Calculated properties

Q: What does PBEsol give for LuZr [Cm]?
A: The V/N is 25 Å³/atom.

Task: estimate the r²SCAN result for CaHf<sub>2</sub>O<sub>5</sub> [#63] ((001) in-plane biaxial strain of -0.75%).
Answer: longest Hf bond length in the first coordination shell 2.287 angstrom and strain perpendicular to the (001) plane 0.640 %

Q: What does WC give for MgIn<sub>2</sub>HfO<sub>6</sub> [#164]?
A: The calculated energy gap is 1.4 eV.

Task: estimate the LDA result for CoNi [#221].
Answer: N(E) within ~0.2 eV of E<sub>F</sub> 1.842 states/eV per atom, mean Fermi speed 1.966 10⁵ m/s, spin polarization near the Fermi level -81.82 % and highest spin moment of any atom 1.596 μ_B
As measured, CoNi (alloy, Fm-3m) has an ordered moment of 1.8 μB (for Co, neutron diffuse scattering).

Q: What does GLLB-SC give for BN [#187]?
A: The calculated energy gap is 7.3 eV.
Experimentally, BN (P-6m2) has an optical gap of 6.04 eV (deep-UV cryogenic micro-photoluminescence of the exciton).

Task: estimate the r²SCAN result for cubic diamond (C) ((001) in-plane biaxial strain of -0.5%).
Answer: lowest optical phonon frequency at Γ (imaginary shown as negative) 1332 cm^-1, mean high-frequency relative permittivity 5.764, polarization-averaged long-wavelength refractive index 2.401 and signed birefringence (n<sub>ε</sub> − n<sub>ω</sub>) 0.014
In the lab, unstrained C (diamond, Fd-3m) shows an electronic permittivity of 5.7 and a refractive index of 2.417 (white light). In the lab, unstrained C (graphite, P63/mmc) shows a size of the birefringence of 0.5 (single crystal).

Q: What does PBE give for YAlN<sub>2</sub> [#115] (Pm-type order, 67% pairs of dissimilar atoms)?
A: The V/N is 14 Å³/atom.

Q: What does PBE+D3 give for In2AsSb [P-4m2] (remark: without LO-TO splitting)?
A: The highest optical phonon frequency at Γ is 193 cm^-1.

Task: estimate the LDA result for TiVO<sub>4</sub> [#14] ((001) in-plane biaxial strain of +1%).
Answer: highest spin moment of any atom 0.803 μ_B, strain energy 2.211 meV atom⁻¹ and mean in-plane stress (negative in compression) 4.026 GPa

Q: What does PBE give for GeCo [Pm-3m] (no spin)?
A: The V/N is 12 Å³/atom.

Task: estimate the HSEsol result for LaVO<sub>3</sub> [#221] (remark: not the ground state).
Answer: calculated energy gap 0.0 eV
When LaVO3 (Pnma) is measured, the optical gap is 1.0 eV (indirect absorption edge, approximate).

Q: What does MACE-MPA-0 (machine-learned potential) give for Rh<sub>3</sub>Al<sub>4</sub> [#8]?
A: The polycrystalline shear modulus in the Voigt-Reuss-Hill approximation is 48.94 GPa, the Hill-averaged Young's modulus is 126.5 GPa, the Hill-averaged Poisson ratio is 0.292, the speed of sound (longitudinal, polycrystalline) is 5.037 km/s, the shear sound speed (polycrystalline) is 2.730 km/s and the Debye temperature (elastic) is 367.3 K.

Q: What does PBEsol give for CoTe [P63/mmc]?
A: The V/N is 17 Å³/atom.

Task: estimate the PBEsol result for Ta<sub>3</sub>VC<sub>2</sub>N<sub>2</sub> [#156].
Answer: heat of formation -0.8 eV per atom

Task: estimate the GLLB-SC result for a sheet of Sn3SSe5 (+1% biaxial strain in its plane).
Answer: calculated energy gap 1.7 eV

Task: estimate the PBEsol result for LaAlO<sub>3</sub> [#63].
Answer: calculated smallest direct gap 4.404 eV
Experimentally, LaAlO3 (R-3c) has a band gap of 5.6 eV (single crystal, optical measurement).

Q: What does PBEsol give for Zr<sub>2</sub>WHfSi<sub>4</sub> [#6]?
A: The N(E) within ~0.2 eV of E<sub>F</sub> is 0.504 states/eV per atom.

Q: What does PBEsol give for SnGe4SeTe4 [Cm] (-1% biaxial strain in the (010) plane)?
A: The V/N is 26 Å³/atom.

Task: estimate the CHGNet 0.3.0+D3(BJ) (machine-learned potential) result for Al<sub>2</sub>Te<sub>3</sub> [#146] (applied [1-100]–[0001] shear of +1.5%).
Answer: strain energy 0.103 meV atom⁻¹ and tangential stress 0.074 GPa

Task: estimate the PBEsol result for Ni2MnGa [Fm-3m].
Answer: theoretical density 8.562 g/cm3, ⟨d<sub>NN</sub>⟩ 2.480 angstrom, length of lattice vector a 5.726 angstrom and mean Ni-site bond distance (CN = 8) 2.480 angstrom
Experiment gives it a density of 8.13 g/cm³ (L21, powder, X-ray density from cell 5.825 A, X-ray diffraction) and a = 5.825 Å (L2_1, 298 K).

Q: What does LDA give for LiAgCuS<sub>2</sub> [#12] (remark: doubtful: it includes the strain energy of another functional's geometry)?
A: The heat of formation is -0.3 eV per atom.

Q: What does PBE give for Ti<sub>3</sub>Mn<sub>3</sub>Sn<sub>2</sub> [#187] (under uniaxial strain of +0.5% in the [0001] direction) (remark: doubtful)?
A: The strain averaged over the two transverse directions is -0.122 %.

Q: What does PBE+D3(BJ) give for Sn<sub>3</sub>S<sub>4</sub>Se<sub>2</sub> [#8]?
A: The V/N is 24 Å³/atom.

Task: estimate the revTPSS result for TiAl<sub>12</sub> [#204].
Answer: N(E) within ~0.4 eV of E<sub>F</sub> 0.537 states/eV per atom

Q: What does optB88-vdW give for ordered In<sub>0.5</sub>Ga<sub>0.5</sub>Se [#164] (remark: doubtful: the result may have an error that comes from the set-up or the analysis; without LO-TO splitting)?
A: The highest optical phonon frequency at Γ is 239 cm^-1.

Q: What does PBEsol give for TiNbRu<sub>2</sub> [#123] (under uniaxial strain of -2.25% in the [110] direction) (remark: without LO-TO splitting)?
A: The highest optical phonon frequency at Γ is 300 cm^-1.

Task: estimate the PBE result for ordered Mg<sub>0.5</sub>Zn<sub>0.5</sub>O [#156] (biaxially strained by +2% in the (0001) plane, cell otherwise fixed).
Answer: strain energy 8.276 meV atom⁻¹ and mean in-plane stress (negative in compression) 5.342 GPa

Q: What does LDA (VWN) give for a two-dimensional crystal of InSe?
A: The directional harmonic mean hole mass ⟨1/m<sub>h</sub>*⟩⁻¹ is 0.653 m0.

Task: estimate the SevenNet-0 (machine-learned potential) result for LuTaO<sub>4</sub> [#14].
Answer: lowest optical phonon frequency at Γ (imaginary shown as negative) 45.51 cm^-1

Task: estimate the PBEsol result for Si5Ge3 [P-43m] (-2.25% uniaxial strain along [110]).
Answer: calculated smallest direct gap 0.151 eV

Q: What does PET-MAD-S 1.6 (machine-learned potential) give for LiSbTe2 [R-3m]?
A: The heat of formation is -0.5 eV per atom.

Q: What does PBE+D3(BJ) give for berndtite (SnS<sub>2</sub>) [#164] ((0001) in-plane biaxial strain of +1.2%)?
A: The V/N is 23 Å³/atom.